With DFT (PBE), we obtain for triclinic AuTeBr₈ in P-1, No. 2 (compare: elements) a DFT-PBE atomic volume of 42.99 Å^3/atom and a formation energy (DFT-PBE) of -0.267 eV per atom. Experiment gives it a volume of 33.77 Å³/atom (diffraction).

With r2SCAN meta-GGA, we obtain for hexagonal BaRu₂Si₂ in P6₂22, No. 180 a volumetric mass density of 6.48 g/cm³, a signed distance to the hull of all other phases (positive above) of 16 meV per atom, a cohesive energy of 5.50 eV per atom and a Fermi-level density of states of 0.17 per eV per atom.

Calculations on EuTaO4 in C2/c with r2SCAN meta-GGA (remark: the magnetic order is undecided) yield a net spin moment of 1.00 μB per atom.

Calculations on monoclinic KNaV₂O₆ in C2/c, No. 15 with r2SCAN meta-GGA yield an atomic volume of 14.8 Å^3/atom. In experiments on KNaV2O6 (C2/c), the volume is 15.07 Å³/atom (296 K, diffraction).

With PBE+U, we obtain for monoclinic MnTeO₄ in P2₁/c, No. 14 a net spin moment of 0.00 μB per atom.

Calculations on rhombohedral FeVO₃ in R3c, No. 161 with PBE+U yield a highest magnetic moment on any atom of 3.76 μ_B, a magnetization of 0.00 T and an energy gain of the FM state over the most stable alternative spin configuration of -182 meV per magnetic atom. As measured, FeVO3 (phase not stated) has a saturation moment per atom of 0.03 μB (4.2 K, at 11 kG, weak net moment, vibrating coil magnetometer).

Calculations on Zr2Cu6P5 in R-3m with r2SCAN meta-GGA yield an atomic volume of 15.0 Å^3/atom.

Calculations on NiB2O4 in C2/c with r2SCAN meta-GGA yield a net spin moment of 0.00 μB per atom.

With r2SCAN+U, we obtain for tetragonal CsCoFeO₄ in I-4, No. 82 a highest magnetic moment on any atom of 3.51 μ_B, a magnetization of 0.00 T and an energy gain of the FM state over the most stable alternative spin configuration of -611 meV per magnetic atom.

With r2SCAN+U, we obtain for monoclinic manganese metagermanate a volumetric mass density of 4.88 g/cm³ and a signed distance to the hull of all other phases (positive above) of -13 meV per atom. In the lab, MnGeO3 (orthopyroxene, Pbca) shows a density of 4.777 g/cm³ (calculated from lattice constants, X-ray diffraction).

With r2SCAN meta-GGA, we obtain for CsW3O9 in P6/mmm an atomic volume of 13.9 Å^3/atom.

With r2SCAN+rVV10, we obtain for LiMnSb in F-43m a net spin moment of 0.00 μB per atom.